* Sr3CaTi4O12 in #5: r2SCAN+rVV10 energy of formation -3.52 eV/atom
* ThAg2 in #191: r2SCAN+rVV10 volume 22.5 Å³/atom; vs lab value: volume 22.65 Å³/atom (diffraction)
* LiGeAsTe in Pca21: DD-r2SCANH with spin-orbit coupling theoretical band gap 1.49 eV
* tr6-calcium disilicide(10-14) slab: r2SCAN+rVV10 work function 4.04 eV
* niobium arsenide in #109: GGA-PBEsol density 8.13 g/cm³, energy above competing phases -111 meV/atom, states at Fermi level 0.07 per eV per atom; vs lab value: density 7.93 g/cm³ (tetragonal)
* TiV3O9(110) slab in #14, on: anion: r2SCAN+U adsorption energy of H on an anion -1.28 eV
* CaTm2Se4 in #10: HSE06 hybrid DFT volume 27.7 Å³/atom
* YHf2N3 in #12: RPBE adsorption energy of C by RPBE 2.73 eV
* InGeSe3 in #162: r2SCAN meta-GGA volume 26.9 Å³/atom
* Sr3Co2O6 in #167: HSE06 hybrid DFT theoretical least direct gap 2.68 eV
* Sr2CrO4 in #71: r2SCAN+U net moment 0.00 μB/atom
* TiGe in #62, nonmagnetic calculation: r2SCAN meta-GGA volume 15.9 Å³/atom